At the revTPSS level, Al3As2Sb (space group I-4m2, #119) (remark: doubtful: it includes the strain energy of another functional's geometry) shows an E_f of -0.30 eV/atom.

At the PET-OMAD-S (machine-learned potential) level, Pb4SnSe5 (space group I4/mmm, #139) (remark: without LO-TO splitting) shows a highest phonon wavenumber at q = 0 (without LO–TO splitting) of 135 1/cm. When Pb0.8Sn0.2Se (alloy, Fm-3m) is measured, the highest zone-centre phonon is 49 cm⁻¹ (film, 300 K, infrared reflectance).

According to PBEsol, Mg2GeO2Se2 (space group Cm, #8) (-4.5% uniaxial strain along [010], other dimensions held) has an E(ε) − E(0) of 12.13 meV atom⁻¹ and a uniaxial stress σ (positive in tension) of -4.020 GPa.

According to PBE, KAuC2N2 (space group R-3, #148) has a unit cell dimension a of 7.561 Å, a unit cell dimension c of 26.31 Å, a volumetric mass density of 3.306 g/cc and a mean nearest-neighbour (NN) spacing of 1.596 Å. In experiments on it, a = 7.28, c = 26.36 Å (diffraction) and the density is 3.45 g/cm³ (298 K).

At the PW91 level, Ti6SeS5 (space group P-6m2) (-1.5% biaxial strain in the (0001) plane) shows an average DOS within approximately ±0.4 eV of the Fermi level of 0.503 states/eV per atom.

According to PBEsol, ordered InGa0.5Al0.5O3 (space group R3, #146) (-4.5% biaxial strain in the (0001) plane) has a unit cell dimension a of 4.975 Å, a unit cell dimension c of 14.13 Å, a volumetric mass density of 6.947 g/cc, a mean nearest-neighbour (NN) spacing of 1.918 Å, a shortest Al–neighbor distance in the first coordination shell of 1.853 Å and a longest Al–X distance (X = first-shell neighbor) of 1.956 Å.

At the PBEsol level, diamond cubic Si (space group Fd-3m) shows a cell volume per atom of 20.1 Å3/atom. As measured, Si (Fd-3m) has a volume of 20.02 Å³/atom (298 K, diffraction).

According to HSE06, 4H-silicon carbide (space group P63mc, #186) (+2.4% uniaxial strain along [1-100], other dimensions held) has a calculated electronic band gap of 3.05 eV. As measured, unstrained SiC (4H, P63mc) has a band gap of 3.26 eV (below 5 K).

According to Stillinger-Weber (force field), ordered ZnS0.6Se0.2Te0.2 (space group R3m, #160) has an elastic tensor component C44 of 29.21 GPa, a Hill-averaged Poisson ratio of 0.336, a longitudinal sound velocity vl (polycrystalline) of 5.615 km/s, a vt (polycrystal) of 2.789 km/s and a ΘD (elastic) of 330.5 K.

At the PBEsol+D3(BJ) level, Sn4S3Se5 (space group Cm) (+2% biaxial strain in the (100) plane, other dimensions held) (remark: doubtful) shows a directionally averaged hole effective mass (harmonic mean) of 0.793 m_0.

According to PBE+D3(BJ), SnPtTe4 (space group C2/m, #12) has an E_f of -0.25 eV/atom.

At the r2SCAN level, ordered Cd0.1Zn0.9 (space group Amm2, #38) (+1.5% biaxial strain in the (001) plane) shows a longest Zn–X distance (X = first-shell neighbor) of 3.050 Å and an εzz (z normal to the (001) plane) of -1.668 %.

At the PBE level, TaGe (space group I-4m2, #119) shows an average DOS within approximately ±0.2 eV of the Fermi level of 0.578 states/eV per atom and a mean carrier speed at the Fermi energy of 5.951 10⁵ m/s.

According to mBJ, orthorhombic magnesium silicon nitride has a directionally averaged hole effective mass (harmonic mean) of 1.696 m_0.

At the PBE+D3(BJ) level, VPtS2Se2 (space group P-3m1, #164) shows a unit cell dimension a of 3.540 Å, a unit cell dimension c of 10.33 Å, a volumetric mass density of 6.935 g/cc and a mean nearest-neighbour (NN) spacing of 2.452 Å.

At the MACE-MPA-0 (machine-learned potential) level, Si2TeO3 (space group C2, #5) shows a lowest zone-center optical phonon frequency (negative if imaginary) of 56.97 1/cm.